ordered Mg0.5Zn0.5O (space group R3m, No. 160), -3% biaxial strain in the (0001) plane by PBE (remark: without LO-TO splitting) -> highest optical phonon frequency at Γ 553 cm⁻¹
GaNi2CaSi (space group I4mm, No. 107) by PET-OMat-S (machine-learned potential) (remark: without LO-TO splitting) -> highest optical phonon frequency at Γ 359 cm⁻¹
rocksalt TiN, +2.4% biaxial strain in the (001) plane by GFN1-xTB (tight binding) (remark: without LO-TO splitting) -> highest optical phonon frequency at Γ 332 cm⁻¹
Be3CdS3Se (space group R3m) by PET-OMat-S (machine-learned potential) (remark: without LO-TO splitting) -> highest optical phonon frequency at Γ 606 cm⁻¹
NaBr2F (space group P4/mmm) by LDA (remark: without LO-TO splitting) -> highest optical phonon frequency at Γ 292 cm⁻¹
Ge3Si11 (space group R3m) by GFN1-xTB (tight binding) (remark: without LO-TO splitting) -> highest optical phonon frequency at Γ 443 cm⁻¹
NbMo (space group Cmmm), +2.25% shear strain between [010] and [100] by PET-OMAD-S (machine-learned potential) (remark: without LO-TO splitting) -> highest optical phonon frequency at Γ 236 cm⁻¹
Cd3ZnS3Se (space group R3m), +0.8% biaxial strain in the (10-10) plane by Stillinger-Weber (force field) (remark: without LO-TO splitting) -> highest optical phonon frequency at Γ 408 cm⁻¹
Ba2SbNbO6 (space group P4/mmm) by MACE-MPA-0 (machine-learned potential) (remark: without LO-TO splitting) -> highest optical phonon frequency at Γ 578 cm⁻¹
Sc3BSn (space group Pm-3m, No. 221), -1% uniaxial strain along [111] by PET-OMat-S (machine-learned potential) (remark: without LO-TO splitting) -> highest optical phonon frequency at Γ 499 cm⁻¹
MnP-type PtSi, -1% biaxial strain in the (001) plane by PET-OMAD-S (machine-learned potential) (remark: without LO-TO splitting) -> highest optical phonon frequency at Γ 416 cm⁻¹
ordered CdSe0.5Te0.5 (space group P3m1, No. 156), -1.6% biaxial strain in the (0001) plane by PBEsol (remark: without LO-TO splitting) -> highest optical phonon frequency at Γ 180 cm⁻¹
SnLi2Cu (space group Fm-3m, No. 225) by PET-OMat-S (machine-learned potential) (remark: without LO-TO splitting) -> highest optical phonon frequency at Γ 369 cm⁻¹
α-MoSi2 by PBE (remark: without LO-TO splitting) -> highest optical phonon frequency at Γ 425 cm⁻¹; vs experimental value: highest zone-centre phonon 440 cm⁻¹ (Raman scattering)
SnS2, sheet, +4.5% biaxial strain in its plane by PET-MAD-S 1.6 (machine-learned potential) (remark: without LO-TO splitting) -> highest optical phonon frequency at Γ 338 cm⁻¹
AgLi4F5 (space group C2/m, No. 12) by PBEsol (remark: without LO-TO splitting) -> highest optical phonon frequency at Γ 538 cm⁻¹
ordered Si0.5Sn0.5 (space group P6_3/mmc, No. 194) by PBEsol (remark: without LO-TO splitting) -> highest optical phonon frequency at Γ 448 cm⁻¹
SbIn (space group C2/m) by revPBE (remark: without LO-TO splitting) -> highest optical phonon frequency at Γ 80 cm⁻¹; vs experimental value: SbIn (zinc blende, F-43m): highest zone-centre phonon 180 cm⁻¹ (Raman spectroscopy)
ZrSe2 (space group P-3m1, No. 164), -2% uniaxial strain along [1-100] by GFN1-xTB (tight binding) (remark: doubtful: it relaxed to a cell whose proportions differ from the given one's by over 8%; without LO-TO splitting) -> highest optical phonon frequency at Γ 195 cm⁻¹
MgGeN2 (space group P-6m2) by MACE-MPA-0 (machine-learned potential) (remark: without LO-TO splitting) -> highest optical phonon frequency at Γ 641 cm⁻¹
rutile SnO2, +3% biaxial strain in the (001) plane, other dimensions held by rigid-ion Morse (force field) (remark: without LO-TO splitting) -> highest optical phonon frequency at Γ 775 cm⁻¹; vs experimental value: unstrained SnO2 (P42/mnm): highest zone-centre phonon 781 cm⁻¹ (Raman)
TaZnN2 (space group P-6m2, No. 187) by PET-OMat-S (machine-learned potential) (remark: without LO-TO splitting) -> highest optical phonon frequency at Γ 647 cm⁻¹
ordered Mg0.5Hg0.5Se (space group P3m1, No. 156) by vdW-DF-cx (remark: without LO-TO splitting) -> highest optical phonon frequency at Γ 271 cm⁻¹
CoPt (space group Pm-3m) by PBEsol (remark: without LO-TO splitting) -> highest optical phonon frequency at Γ 208 cm⁻¹